Calculated properties

## TaVS$_{2}$Se$_{2}$ (space group R3m)
r²SCAN+D3(BJ) results
atomic volume: 20 Å³/atom

## V5CuC2 (space group Immm)
PET-MAD-S 1.6 (machine-learned potential) results
atomic volume: 11 Å³/atom

## ZrFeCo$_{4}$ (space group F-43m), -3.6% isotropic strain within the (001) plane
r²SCAN results
atomic volume: 12 Å³/atom

## C2H5N11O2 (space group P-1), at 4.5 GPa
HSE06+D3 results
atomic volume: 9 Å³/atom
expt.: C2H5N11O2 (P-1) at ambient pressure: volume = 10.44 Å³/atom (153 K, diffraction)

## ruthenium(IV) sulfide (RuS$_{2}$) (space group P4$_{2}$/mnm)
CHGNet 0.3.0 (machine-learned potential) results
atomic volume: 17 Å³/atom
expt.: RuS2 (Pa-3): volume = 14.72 Å³/atom (diffraction)

## Ir$_{2}$AlGa (space group Fm-3m)
PBEsol results
atomic volume: 14 Å³/atom

## NbNiCo$_{2}$ (space group P4/mmm)
PBEsol results
atomic volume: 12 Å³/atom

## Ru$_{4}$IrCo (space group P3m1), -0.8% uniaxial deformation along [11-20]
PET-OMat-S (machine-learned potential) results
atomic volume: 13 Å³/atom

## lanthanum zirconium oxide pyrochlore, +1.2% isotropic strain within the (111) plane
PET-OMat-S (machine-learned potential) results
atomic volume: 15 Å³/atom
expt.: unstrained La2Zr2O7 (Fd-3m): volume = 14.35 Å³/atom (diffraction)

## Y$_{4}$IrNi$_{3}$ (space group I4/mmm)
HSE06 results
atomic volume: 19 Å³/atom

## NbW$_{4}$Mo$_{5}$ (space group P4/mmm)
HSE06 results
atomic volume: 16 Å³/atom

## Y$_{2}$OsNiGe$_{4}$ (space group Amm2)
HSE06 results
atomic volume: 18 Å³/atom

## ZrPdAuIn (space group F-43m)
TM results
atomic volume: 18 Å³/atom

## MoTi$_{2}$SnS$_{8}$ (space group P3m1)
rVV10 results
atomic volume: 21 Å³/atom

## Ba$_{2}$PtPdPb$_{4}$ (space group Amm2)
r²SCAN results
atomic volume: 29 Å³/atom

## PdAgBr6 (space group C2/m)
r²SCAN+D3(BJ) results
atomic volume: 28 Å³/atom

## Pb$_{2}$SeTe (space group P4/mmm)
PBEsol results
atomic volume: 31 Å³/atom

## B-type scandium sesquioxide
rigid-ion Morse (force field) results
atomic volume: 12 Å³/atom
expt.: Sc2O3 (Ia-3): volume = 11.96 Å³/atom (diffraction)

## MoRuCu (space group I4mm)
PBEsol results
atomic volume: 13 Å³/atom

## WCr$_{2}$PtC (space group P4/mmm), +0.5% isotropic strain within the (001) plane
HSE06 results
atomic volume: 13 Å³/atom

## CdZn$_{3}$Se$_{4}$ (space group I-42m)
MS-PBEl results
atomic volume: 25 Å³/atom

## K$_{2}$Ag (space group P6/mmm)
HSE06 results
atomic volume: 41 Å³/atom

## Mn$_{2}$Co$_{3}$Ge (space group P-3m1)
SCAN results
atomic volume: 11 Å³/atom

## MgCo$_{6}$GaC$_{2}$ (space group Fm-3m), +3% uniaxial deformation along [111]
PET-OMat-S (machine-learned potential) results
atomic volume: 11 Å³/atom